Simulation summary

Crystal & Symmetry & Case & Functional & Remark & Result & measured \\
\hline
Zr$_3$Y$_4$O$_{12}$ & P$\bar{1}$, #2 & - & r2SCAN & - & volume 13.3 Å³ per atom & - \\
YLiTeS & P3m1, #156 & - & r²SCAN+rVV10 & - & net moment 0.00 μB per atom & - \\
BaS3 & P4bm & - & HSEsol & - & calculated least direct gap 2.34 eV; calculated band gap with spin-orbit coupling 2.27 eV; density 4.02 g/cm³; energy above competing phases 32 meV/atom & BaS3 (P-421m): optical gap = 2.6 eV (give or take 0.1, at room temperature, from a Tauc plot of transmittance, on a polycrystalline film), band gap = 2.6 eV (film, 295 K, optical transmission), density = 3.94 g/cm³ (single crystal, X-ray density, X-ray diffraction) \\
Mn$_3$BeO$_4$ & I$\bar{4}$2m, #121 & - & HSE06 & - & largest atomic moment 4.02 μB; magnetisation 0.00 T; lead of parallel spins over the best other order -210 meV per magnetic atom & - \\
Be$_{13}$Si$_3$B$_6$C$_2$ & I$\bar{4}$3m, #217 & - & r2SCAN & - & bulk modulus 172 GPa & - \\
MgNiCoO4 & Imma & - & r²SCAN+U & - & net moment 0.00 μB per atom & - \\
Mo3Mn & P4/nmm & double counting: fixed, bands: r2scan, kelvin: 600 & r²SCAN+DMFT at 600 K with a fixed double counting & - & magnetic ions' share of the states at the poorer edge of the gap by DMFT, taken as 0 if there is no gap or a wide band sets it 0.00 % & - \\
SrIn2 & P63/mmc & - & r2SCAN & - & energy of formation -0.62 eV per atom & - \\
NbSeF2 & P4/mmm & - & r²SCAN+rVV10 & - & net moment 0.00 μB per atom & - \\
Na$_4$Sr$_4$Ti$_3$GeRu$_4$O$_{24}$ & P$\bar{4}$3m, #215 & - & r2SCAN & - & net moment 0.00 μB per atom & - \\
Ba4ZnScRuMoO12 & Pmmn & - & r²SCAN+U+rVV10 & - & gain of a spin spiral over the lowest collinear order 1.0 meV per magnetic atom; twist of the spin spiral 148 ° per nm; period of the spin spiral 24 Å; angle from collinear of the spiral's nearest spins that turn 85 ° & - \\
InScSr$_3$Sb$_4$ & Pmn2$_1$, #31 & - & PET-MAD, harmonic, on a structure that the potential relaxed and DFT didn't & - & lowest optical phonon at Γ (negative if imaginary) by a learned potential 29 cm⁻¹; highest phonon at Γ without the LO shift by a learned potential 247 cm⁻¹; lowest phonon among the waves that double the cell (negative if imaginary) by a learned potential 16 cm⁻¹; most imaginary phonon (negative, or 0 if there is none) by a learned potential 0 cm⁻¹; top of the phonon spectrum by a learned potential 247 cm⁻¹; mean phonon frequency by a learned potential 113 cm⁻¹ & - \\
CrY$_6$Ge & C2/m, #12 & - & r2SCAN & - & energy of formation -0.24 eV per atom & - \\
MoGa$_2$BaS$_6$ & P1, #1 & - & r2SCAN & the magnetic order is undecided & largest atomic moment 0.28 μB; magnetisation 0.00 T; size of the spin polarisation at Fermi level 43 %; lead of parallel spins over the best other order 3 meV per magnetic atom & - \\
MoHf$_3$As$_6$ & Pm, #6 & - & r²SCAN+rVV10 & - & net moment 0.00 μB per atom & - \\
MgTe & Pm-3n & compare: structure & PBEsol & - & band gap in PBEsol 2.15 eV & MgTe (zincblende, F-43m): band gap = 3.4 eV (direct, low temperature) \\
Bi$_2$YSbTe$_6$ & F222, #22 & - & r²SCAN+rVV10 & - & calculated least direct gap 0.29 eV & - \\
Sc2TcO5 & C2/c & - & r2SCAN & - & bulk modulus 193 GPa & - \\
InBS$_3$ & R32, #155 & - & r²SCAN+rVV10 & - & energy of formation -0.42 eV per atom & - \\
Pd$_5$B & P2$_1$/c, #14 & - & r2SCAN & - & density 10.86 g/cm³; energy above competing phases -3 meV/atom; cohesive energy 4.68 eV/atom; states at Fermi level 0.31 per eV per atom & - \\
YSr$_4$CsAs$_4$ & P2$_1$/c, #14 & - & r²SCAN+rVV10 & - & net moment 0.00 μB per atom & - \\
SiO$_2$ & I$\bar{4}$2d, #122 & - & r²SCAN+rVV10 & - & calculated band gap 6.57 eV & SiO2 (amorphous, fused silica): band gap = 9.0 eV (298 K) \\
Al$_3$C & P2$_1$/m, #11 & - & r2SCAN & - & energy of formation -0.07 eV per atom & - \\
Tc$_3$SnCu$_3$CaO$_{12}$ & R$\bar{3}$, #148 & - & r²SCAN+U & - & shear modulus 98 GPa; Young's modulus 257 GPa & - \\